DFT results

compound & symmetry & case & theory & remark & work function φ [eV] & experimental value \\
\hline
CoFe & C2/m & (100) surface, 12.7 Å film & GGA-PBE & - & 4.0 & - \\
(010)-oriented Ti$_2$HfCN$_2$ surface & No. 71 & slab thickness = 8.9 Å & GGA-PBE & - & 3.0 & - \\
(010)-oriented Fe$_2$Ni surface & No. 71 & slab thickness = 5.1 Å & r²SCAN & - & 4.4 & - \\
(100)-oriented SrPd$_2$P$_2$ surface & No. 139 & slab thickness = 6.3 Å & LDA & - & 4.0 & - \\
(110)-oriented fcc Ca surface & - & slab thickness = 13.5 Å & GGA-PBEsol & - & 2.8 & Ca (Fm-3m): work function 2.87 eV \\
(10$\bar{1}$0)-oriented CdI2-type NiTe$_2$ surface & - & slab thickness = 13.3 Å & GGA-PBEsol & - & 4.7 & NiTe2 (P-3m1): work function 4.5 eV (single crystal, (0001) face, 300 K, low-energy cutoff in two-photon photoemission) \\
TiTaGe2Si2 & F222 & (110) surface, 8.4 Å film & LDA & - & 4.4 & - \\
B$_2$CTe & No. 156 & 2D slab, 1 monolayer & rev-vdW-DF2 & doubtful & 3.3 & - \\